r2SCAN+rVV10 predicts that lead magnesium fluoride (PbMgF6) [R3] has an energy of formation of -2.7 eV/atom.

r2SCAN gives vanadium oxide (V3O7) [P63/m] a density of 2.85 g/cm³, an energy above competing phases of 33 meV/atom, a cohesive energy of 5.88 eV/atom and a states at Fermi level of 0.16 per eV per atom. In experiments on V3O7 (C2/c), the density is 3.61 g/cm³.

r2SCAN gives calcium vanadium oxide (CaV2O5) [C2/c] a net moment of 0.2 μB/atom.

r2SCAN predicts that intermetallic Ca6PtCd3 [Immm] has a volume of 30 Å³/atom.

rev-vdW-DF2 gives beryllium zirconium telluride (BeZrTe) [R-3m] a volume of 21 Å³/atom.

HSE06 predicts that Na4P2S6 [C2/m] has a volume of 23 Å³/atom.

optB86b-vdW gives lanthanum telluride (LaTe3) [Cmcm] a density of 6.76 g/cm³, an energy above competing phases of -7 meV/atom and a states at Fermi level of 0.24 per eV per atom. Experiment gives it a density of 6.88 g/cm³ (orthorhombic (pseudotetragonal)).

r2SCAN gives barium strontium beryllium phosphide (BaSrBe4P4) [P4/mmm] a net moment of 0.0 μB/atom.

r2SCAN+rVV10 predicts that TeO2 [P21/c] has a volume of 15 Å³/atom. In the lab, TeO2 (P41212) shows a volume of 14.66 Å³/atom (diffraction).

PBE gives MgCuBe [Imma] a density of 4.14 g/cm³, an energy above competing phases of 36 meV/atom, a cohesive energy of 3.01 eV/atom and a states at Fermi level of 0.28 per eV per atom.

PBE gives tungsten osmium boride (WOsB4) [Pmma] a density of 12.44 g/cm³, an energy above competing phases of -48 meV/atom, a cohesive energy of 7.31 eV/atom and a states at Fermi level of 0.20 per eV per atom.

PBE predicts that manganese iron beryllium silicide (Mn4Fe2BeSi2) [Amm2] has a volume of 11 Å³/atom.